DFT (r2SCAN) predicts that W4S5Se3 (P3m1) has a calculated lowest direct bandgap of 0.857 eV.
HSE06@PBE gives MgBaSe2 (R-3m) a calculated lowest direct bandgap of 2.750 eV.
PBE+D3(BJ) predicts that orthorhombic tridymite (silica) (C2221) (uniaxial strain ∥ [100]: +0.5%) has a calculated lowest direct bandgap of 5.500 eV. Measurements on unstrained SiO2 (P42/mnm) find an optical gap of 8.75 eV (single crystal, 290 K, optical absorption threshold).
hybrid DFT (HSE06) predicts that Ca4GeN4 (P21/c) (+3% biaxial strain parallel to (010), zero out-of-plane strain) has a calculated lowest direct bandgap of 2.317 eV.
DFT (r2SCAN) predicts that LaLuAl2O6 (I-42m) (-2.4% biaxial strain in the (100) plane) has a calculated lowest direct bandgap of 4.501 eV.
PBE+D3(BJ) predicts that indium monosulfide (InS) (P-6m2) has a calculated lowest direct bandgap of 0.749 eV. Experiment gives InS (β, orthorhombic) a smallest direct gap of 2.58 eV.
GLLB-SC predicts that Al4Sb3P (P-43m) (-2% biaxial strain in the (001) plane) has a calculated lowest direct bandgap of 1.461 eV.
WC predicts that PbSb2O6-type calcium metaantimonate (uniaxial strain ∥ [1-100]: +0.75%) has a calculated lowest direct bandgap of 3.124 eV.
GW (G0W0@PBE) gives Si2CO6 (C2) (uniaxial strain ∥ [010]: +1.2%) a calculated lowest direct bandgap of 9.518 eV.
PBEsol0 gives Hf3GeO8 (P4/mmm) (remark: doubtful: the step to a band edge, which was taken from another method's bands, may not hold here) a calculated lowest direct bandgap of 1.917 eV.
mBJ gives K2TaNbO6 (Fm-3m) (at 2.5 GPa) a calculated lowest direct bandgap of 2.924 eV.
GLLB-SC gives GaAlN2 (P3m1) (+1.5% uniaxial strain along [0001]) a calculated lowest direct bandgap of 3.934 eV.
DFT (PBEsol) gives zinc-blende ZnS a calculated lowest direct bandgap of 2.094 eV. When ZnS (F-43m) is measured, the band gap is 3.67 eV (zinc-blende, 298 K, direct, optical absorption).
HSEsol predicts that a sheet of Cu2WS2Se2 has a calculated lowest direct bandgap of 2.605 eV.
GW (G0W0@PBE) predicts that lead metastannate (PbSnO3) (P4mm) has a calculated lowest direct bandgap of 3.591 eV. Experimentally, PbSnO3 (Fd-3m) has a band gap of 2.8 eV (powder, UV-vis diffuse reflectance).
HSEsol gives ordered Cd0.5Zn0.5O (P3m1) a calculated lowest direct bandgap of 1.327 eV.